Computed values

Calculations on rock salt CsBr with DFT (PBE) yield an orientationally averaged electronic relative permittivity ε_r,∞ of 2.501, a polarization-averaged long-wavelength refractive index of 1.581 and a refractive index difference n_e − n_o of 0.000. Experimentally, CsBr (Pm-3m) has an electronic permittivity of 2.78 (square of refractive index). Experimentally, CsBr (cubic, Pm-3m) has a refractive index of 1.6711 (single crystal, at 2000 nm, 298 K). Calculations on cubic antiperovskite Li3OCl with DFT-LDA yield an orientationally averaged electronic relative permittivity ε_r,∞ of 3.254. With DFT (PBEsol), we obtain for BaPb2S3 (space group P-3m1) (remark: doubtful) an orientationally averaged electronic relative permittivity ε_r,∞ of 9.596. With DFT (PBEsol), we obtain for AlInN2 (space group Cm) (remark: doubtful) an orientationally averaged electronic relative permittivity ε_r,∞ of 6.188 and a polarization-averaged long-wavelength refractive index of 2.488. With r²SCAN+D3(BJ), we obtain for Hg2ZnSe3 (space group C2) an orientationally averaged electronic relative permittivity ε_r,∞ of 7.678 and a polarization-averaged long-wavelength refractive index of 2.771. Calculations on CuAlTi2O6 (space group R3) with r2SCAN meta-GGA (remark: doubtful) yield an orientationally averaged electronic relative permittivity ε_r,∞ of 8.156 and a polarization-averaged long-wavelength refractive index of 2.856. Calculations on zinc-blende AlAs (space group F-43m) with DFT (PBEsol) yield an orientationally averaged electronic relative permittivity ε_r,∞ of 9.787, a polarization-averaged long-wavelength refractive index of 3.128 and a refractive index difference n_e − n_o of 0.000. In experiments on AlAs (F-43m), the electronic permittivity is 8.48 (zincblende) and the refractive index is 2.97 (at 900 nm). With DFT (PBEsol), we obtain for Na2MgC2O6 (space group R-3) (at 7.5 GPa) an orientationally averaged electronic relative permittivity ε_r,∞ of 2.587, a polarization-averaged long-wavelength refractive index of 1.608 and a refractive index difference n_e − n_o of -0.167. When Na2MgC2O6 (R-3) at ambient pressure is measured, the refractive index is 1.594 (at 589 nm, in the basal plane). Calculations on ordered Sr0.5Ca0.5TiO3 (space group I-42m) (-3.6% (001) biaxial strain) with AM05 yield an orientationally averaged electronic relative permittivity ε_r,∞ of 6.392, a polarization-averaged long-wavelength refractive index of 2.528 and a refractive index difference n_e − n_o of -0.059. Calculations on wurtzite GaN (space group P63mc) with DFT-LDA yield an orientationally averaged electronic relative permittivity ε_r,∞ of 5.796 and a polarization-averaged long-wavelength refractive index of 2.408. When it is measured, the electronic permittivity is 5.3 and the refractive index is 2.3 (wurtzite, infrared). With DFT (PBEsol), we obtain for Rb2Ni3S4 (space group Fmmm) (-0.75% uniaxial strain along [010]) (remark: doubtful) an orientationally averaged electronic relative permittivity ε_r,∞ of 7.277 and a polarization-averaged long-wavelength refractive index of 2.698. With RPBE, we obtain for cristobalite-type BPO4 (space group I-4) an orientationally averaged electronic relative permittivity ε_r,∞ of 2.578, a polarization-averaged long-wavelength refractive index of 1.605 and a refractive index difference n_e − n_o of 0.006. When it is measured, the electronic permittivity is 2.7 (tetragonal I-4, single crystal, in the basal plane, 300 K, FTIR reflectivity), the refractive index is 1.597 (high-cristobalite type, at 589 nm, mean index) and the size of the birefringence is 0.0052 (at 1014 nm).